Calculated properties

rhombohedral ordered Sc₀.₅Al₀.₅N (R3m) was studied in DFT-PBEsol (remark: without LO-TO splitting), where its maximum zone-center phonon frequency (no LO-TO splitting) equals 762 cm⁻¹.
Within DFT-HSE06, Nb3Au (Pm-3n) (+0.5% biaxial strain in the (110) plane) (remark: without LO-TO splitting) is found to have a maximum zone-center phonon frequency (no LO-TO splitting) of 189 cm⁻¹.
monoclinic PbSe (P2₁/m) (P = 1.5 GPa) was studied in DFT (LDA) (remark: without LO-TO splitting), where its maximum zone-center phonon frequency (no LO-TO splitting) equals 162 cm⁻¹.
tetragonal ordered MgS₀.₈Te₀.₂ (I-4m2) was studied in SevenNet-0 (machine-learned potential) (remark: without LO-TO splitting), where its maximum zone-center phonon frequency (no LO-TO splitting) equals 340 cm⁻¹.
tetragonal Hf₂Si (I4/mcm) (+2.4% isotropic strain within the (001) plane) was studied in HSEsol (remark: without LO-TO splitting), where its maximum zone-center phonon frequency (no LO-TO splitting) equals 357 cm⁻¹.
tetragonal FeSi₂ (P4/mmm) was studied in DFT-r2SCAN (remark: without LO-TO splitting), where its maximum zone-center phonon frequency (no LO-TO splitting) equals 559 cm⁻¹.
Within PET-OMAD-S (machine-learned potential), rhombohedral Si₃Ge₁₁ (R3m) (remark: without LO-TO splitting) is found to have a maximum zone-center phonon frequency (no LO-TO splitting) of 389 cm⁻¹.
As measured, Mg2GeO4 (Fd-3m) has a highest zone-centre phonon of 777 cm⁻¹ (powder, Raman). Within SevenNet-l3i5 (machine-learned potential), Mg2GeO4 (P-3m1) (remark: without LO-TO splitting) is found to have a maximum zone-center phonon frequency (no LO-TO splitting) of 749 cm⁻¹.
tetragonal MnFe₂Co₃ (P4/mmm) was studied in DFT-PBEsol (remark: without LO-TO splitting), where its maximum zone-center phonon frequency (no LO-TO splitting) equals 304 cm⁻¹.
Within DFT-PBEsol, tetragonal ZrGaAl₂ (I4/mmm) (P = 20 GPa) (remark: without LO-TO splitting) is found to have a maximum zone-center phonon frequency (no LO-TO splitting) of 378 cm⁻¹.
Within DFT-PBEsol, K2AgSbO4 (I-4) (-2% biaxial strain in the (001) plane) (remark: without LO-TO splitting) is found to have a maximum zone-center phonon frequency (no LO-TO splitting) of 668 cm⁻¹.
tetragonal Ba₂HfSe₄ (I4/mmm) (+1.5% isotropic strain within the (001) plane) was studied in DFT-r2SCAN (remark: without LO-TO splitting), where its maximum zone-center phonon frequency (no LO-TO splitting) equals 210 cm⁻¹.